When trigonal RbKPtC₂ (space group P3m1) is calculated with PET-MAD-S 1.6 (machine-learned potential), the C44 is 6.73 GPa and the Hill-averaged Poisson ratio is 0.311.
When orthorhombic Ni₅Al (space group Cmmm) (-4.5% strain along the [001] axis, no transverse cell relaxation) is calculated with MACE-MPA-0 (machine-learned potential) (remark: without LO-TO splitting), the highest optical phonon frequency at Γ is 341 cm-1.
We ran PBEsol on Ti3MoRu2 (space group Cmmm) and found that its DOS near EF (about ±0.2 eV) is 0.749 states/eV per atom, its Voigt–Reuss–Hill shear modulus is 89.50 GPa, its E_VRH is 236.0 GPa, its Hill-averaged Poisson ratio is 0.319, its longitudinal sound velocity vl (polycrystalline) is 6.309 km/s and its S-wave velocity of the polycrystalline material is 3.256 km/s.
When wurtzite magnesium telluride is calculated with MS2, the volume per atom is 33.7 A^3/atom. Measurements on it find a volume of 33.00 Å³/atom (diffraction).
We ran r2SCAN on GaBiS4 (space group Cmmm) and found that its ρ is 4.885 g/cm3, its average nearest-neighbor distance ⟨dNN⟩ is 2.480 Å, its lattice parameter a is 8.368 Å, its b lattice parameter is 8.493 Å, its c lattice constant is 3.893 Å and its S-site bond length averaged over the 3 nearest neighbours is 2.558 Å.
We ran B3PW91 on monoclinic Tl₂PdHgCl₆ (space group C2/m) ([001]–[010] shear strain: +1.5%) and found that its calculated direct band gap is 3.244 eV.
When rhombohedral CsKAuCl (space group R3m) is calculated with r2SCAN+D4, the static dielectric constant κ is 5.7.
When orthorhombic Zr₂CSi (space group Pmn2₁) is calculated with PET-OMat-S (machine-learned potential) (remark: doubtful: it relaxed to a cell whose proportions differ from the given one's by over 8%), the bulk elastic modulus is 107 GPa.
We ran HSE06 on MoSi2-type FeAl₂ and found that its calculated band-gap energy is 1.19 eV.
When KErTe2 (space group R-3m) is calculated with MACE-MPA-0 (machine-learned potential), the volume per atom is 35.5 A^3/atom. In experiments on KErTe2 (R-3m), the volume is 34.06 Å³/atom (diffraction).
When Al6PAs2Sb3 (space group P3m1) is calculated with PET-MAD-S 1.6 (machine-learned potential), the bulk elastic modulus is 59 GPa.
We ran r2SCAN on monoclinic Fr₂Ag₃Cl₅ (space group C2/m) and found that its electron effective mass m* is 0.40 m0.